Calculated properties

VLa₃O₆ in Cmc2₁ by r²SCAN+U => phonon mean free path at 50% cumulative lattice thermal conductivity at 300 K (BTE, r2SCAN+U) 34.6 nm, r2SCAN+U BTE 4ph share of heat-carrying phonon scattering at T = 300 K 7.8 %
SnCdCuK₂Cs₂As in Pmma by DFT (r2SCAN) => bulk elastic modulus 15 GPa
ordered Hf₀.₅Zr₀.₅O₂ in P4/nbm by DFT (r2SCAN) => calculated VBM–CBM gap 4.59 eV
In₂Ni₃S₂ in R3̄m, (0001) face, spin polarisation off by DFT (r2SCAN) => work function Φ 4.75 eV
Pb₂SrO in I4/mmm by r²SCAN+rVV10 => crystal density 8.96 g/cm³, energy relative to the most stable decomposition products 54 meV atom⁻¹, cohesive energy of the solid 4.22 eV atom⁻¹, electronic density of states at the Fermi level N(EF) 0.26 per eV per atom
SrB₂O₄ in P2₁/c by DFT (r2SCAN) => static dielectric constant κ 8.4
rock-salt ZrN in Fm-3m by DFT (r2SCAN) => current spin polarization P (majority minus minority) 0.00 %, smallest principal plasma frequency 8.93 eV, maximum directional plasma frequency ωp,max 8.93 eV, resistivity–MFP product 6.7 10⁻¹⁶ Ω m², ρ0λ along the optimal transport axis 6.7 10⁻¹⁶ Ω m², ρλ along the worst axis 6.7 10⁻¹⁶ Ω m²
Ga₂Zn₉Na in I4₁/amd by r²SCAN with the coupling to phonons => r2SCAN Sommerfeld coefficient 9.37 mJ/(mol K²)
YLiF₄ in P4/nbm, temperature: 300 by Boltzmann equation in PET-MAD, on a structure that the potential relaxed and DFT didn't => coherence fraction κC/κL at 300 K (MLIP, BTE) 7.00 %, relative weight of the four-phonon channel in the scattering of phonons that carry heat, from MLIP-based Boltzmann transport at 300 K 6.0 %, phonon MFP at 50% of cumulative κL at 300 K from the Boltzmann transport equation with an MLIP 17.7 nm, κph(300 K) along a from Boltzmann transport with a machine-learned force field 8.86 W/(m K), lattice thermal conductivity along the b axis at 300 K from the Boltzmann transport equation with a machine-learning potential 8.86 W/(m K), lattice thermal conductivity κL in the c direction at 300 K from the phonon BTE with a machine learning interatomic potential 4.48 W/(m K) [expt.: YLiF4 (I41/a): thermal conductivity = 7.2 W/(m K) (along c, 300 K); YLiF4 (I41/a): thermal conductivity = 7.2 W/(m K) (single crystal, in the basal plane)]
NaZr₂P₃O₁₂ in R3̄c by r²SCAN+rVV10 => crystal density 3.20 g/cm³, energy relative to the most stable decomposition products -36 meV atom⁻¹, cohesive energy of the solid 6.19 eV atom⁻¹ [expt.: density = 3.21 g/cm³ (single crystal, directly measured density)]
Cr₃V₃Ge₂ in Ia3̄d by DFT (r2SCAN) => ΔHf -0.22 eV atom⁻¹
Ca₅Na₂Si₄S₈ in P3̄m1 by hybrid DFT (HSE06) => calculated smallest valence-to-conduction band separation at the same k-point 1.51 eV
ordered Ta₀.₅Nb₁.₅O₃ in R3̄ by hybrid DFT (HSE06) => magnetic moment per atom 0.00 Bohr magnetons per atom
Bi₂Mg₂Ba in P3̄m1, wavelength: 980, thickness: 1000, diameter: 20, bias: 1, gap: HSE06, bands: hse06 by a photodiode's simulation (drift-diffusion, with HSE06's gap and carriers and r²SCAN's spectrum) => photodetector bandwidth 24.75 GHz, quantum efficiency η at λ = 980 nm 98 %, bandwidth-efficiency product 24.15 GHz, saturation current density J_sat 1897.9 A/cm²
AlSiCN in R3m, temperature: 300 by DFT (r2SCAN) => c-axis κ_lat at 300 K from first-principles Boltzmann transport (r²SCAN) 219.62 W/(m K)
ordered Sn₀.₂₅Ge₀.₇₅O₂ in Cmmm, temperature: 300 by Boltzmann equation in PET-MAD, on a structure that the potential relaxed and DFT didn't => mean phonon thermal conductivity κph at 300 K from the Peierls-Boltzmann equation with a learned interatomic potential 27.71 W/(m K), highest principal lattice thermal conductivity at 300 K from the Peierls–Boltzmann equation with a machine-learned force field 35.31 W/(m K), smallest principal value of the MLIP-based BTE lattice thermal conductivity tensor at 300 K 22.30 W/(m K), max/min LTC anisotropy at 300 K (MLIP-BTE) 1.58, isotopically pure mean κL at 300 K (MLIP, BTE) 28.96 W/(m K), mean relative phonon linewidth at 300 K (BTE, machine-learning potential) 0.98 %
LaSr₂O₃ in P3̄m1 by r²SCAN+rVV10 => difference in reflectivity between polarization directions at a wavelength of 633 nm 8 points, imaginary part of the interband dielectric function averaged over 800–2500 nm 4.2, spectrally averaged (700–1350 nm) volume-normalised absorption of a small nanosphere in water 29.5 μm² per μm³, spectrally averaged (400–700 nm) volume-normalised absorption of a small nanosphere in water 19.6 μm² per μm³
TlYS2 in R-3m by hybrid DFT (HSE06) => calculated VBM–CBM gap 2.06 eV
InCs₃As₂ in Pbca, temperature: 300 by Boltzmann equation in PET-MAD, on a structure that the potential relaxed and DFT didn't => mean relative phonon linewidth at 300 K (BTE, machine-learning potential) 17.80 %
Cr₂N in P2₁/c, (012) face by DFT (r2SCAN) => E_surf 2.00 J/m²
Sr2C12HF in P-6m2 by DFT (r2SCAN) => G 91 GPa, modulus of elasticity in tension 225 GPa
wurtzite BAs in P6₃mc, wavelength: 355, thickness: 2000, diameter: 50, bias: 3, gap: HSE06, bands: semilocal by HSE06, with r²SCAN's spin-orbit correction => calculated absorber energy bandgap (Eg) in the photodiode 1.66 eV
AlSi2C2N in P3m1 by HSE06 with spin-orbit coupling where it matters, at 300 K => density of states effective mass for electrons mde with the HSE06 hybrid functional 0.78 m0
Mg15Al2N2 in P3m1, wavelength: 800, thickness: 10 by DFT (r2SCAN) => b* value 1, C* 1, planar-surface αs 12 %, luminous transmittance in daylight (10 nm film) 28 %, spectral width of the hyperbolic region 0.00 eV, difference in reflectivity between polarization directions at a wavelength of 800 nm 1 points